Computed values

G0W0 with spin-orbit coupling run on Li2Ca2Sn2Te5 (P-3m1) finished: computed bandgap = 1.16 eV
HSE06 hybrid DFT run on AgSbO3 (C2/m, #12) finished: computed bandgap = 1.71 eV [lab value: AgSbO3 (ilmenite, R-3): band gap 2.5 eV (ceramic, 300 K, spectroscopic ellipsometry)]
G0W0 with spin-orbit coupling run on HgAg2GeTe2S2 (C2, #5) finished: computed bandgap = 0.73 eV
HSE06+D3 run on Ca2InOHS3 (R-3m, #166) finished: computed bandgap = 3.05 eV
r2SCAN meta-GGA run on TiAlLaBaO6 (P4mm, #99) finished: computed bandgap = 2.13 eV
QSGW run on BiGeTe3 (R-3, #148) finished: computed bandgap = 1.07 eV
G0W0 with spin-orbit coupling run on Ag15HgAsO16S3Te4 (R3, #146) finished: computed bandgap = 1.21 eV
HSE06 hybrid DFT run on Ga5Se7 (R-3) finished: computed bandgap = 0.00 eV
DFT (PBEsol) run on TaZrC2 (R-3m, #166) finished: computed bandgap = 0.00 eV
DD-r2SCANH with spin-orbit coupling run on Lu2SiO8S (I-4m2, #119) finished: computed bandgap = 8.72 eV
HSE06 hybrid DFT run on Nb2O5 (I-4m2, #119) finished: computed bandgap = 0.94 eV [lab value: Nb2O5 (Pbam): band gap 3.35 eV (powder, diffuse reflectance)]
r2SCAN+U+rVV10 run on TlVO3 (P21/m) finished: computed bandgap = 2.07 eV
r2SCAN meta-GGA run on Y3NaN3 (P4/mmm, #123) finished: computed bandgap = 0.00 eV
HSE06 hybrid DFT run on MgAc2O4 (I4/mmm, #139) finished: computed bandgap = 3.85 eV
r2SCAN meta-GGA run on Al6IrNb14C7 (P63/m, #176) finished: computed bandgap = 0.00 eV
r2SCAN meta-GGA run on SnOs4Hf3 (Im-3m, #229) finished: computed bandgap = 0.00 eV
HSE06 hybrid DFT run on Ag2SrSiS4 (I222, #23) finished: computed bandgap = 1.69 eV [lab value: Ag2SrSiS4 (tetragonal, I-42m): band gap 2.08 eV]
HSE06 hybrid DFT run on GaNdSrO4 (P21/c, #14) (remark: 4f levels left out) finished: computed bandgap = 5.43 eV
HSEsol run on BaRuS2O8 (C2/m, #12) finished: computed bandgap = 3.52 eV
HSE06 hybrid DFT run on CuNdCl4 (I41/a, #88) (remark: 4f levels left out) finished: computed bandgap = 3.85 eV
HSE06 hybrid DFT run on Ca3ScAlSiS8 (P21/c) finished: computed bandgap = 3.18 eV
HSE06 hybrid DFT run on ThZrO4 (C2/c) finished: computed bandgap = 5.99 eV
r2SCAN meta-GGA run on Bi4Pb3Pd3 (Cmcm, #63) finished: computed bandgap = 0.00 eV
r2SCAN meta-GGA run on Sn4NiCo3Nb4 (P-43m, #215) finished: computed bandgap = 0.00 eV
r2SCAN meta-GGA run on CaPoO3 (R-3, #148) finished: computed bandgap = 3.04 eV
r2SCAN meta-GGA run on TaO5As (P41212, #92) finished: computed bandgap = 4.03 eV
r2SCANh run on Sn2Be15Ge15N32 (P1, #1) finished: computed bandgap = 1.76 eV
HSEsol run on TaPaNa2O6 (P21/c, #14) finished: computed bandgap = 5.14 eV
HSE06 hybrid DFT run on Bi2Sr5Te2 (R-3m, #166) finished: computed bandgap = 1.98 eV
HSE06 hybrid DFT run on Fe4C13O12S4 (P-1, #2) finished: computed bandgap = 3.71 eV
r2SCAN+rVV10 run on Ho3PON4 (I4/mcm) (remark: 4f levels left out) finished: computed bandgap = 2.03 eV
HSE06 hybrid DFT run on Tl3VO4 (P63) finished: computed bandgap = 3.41 eV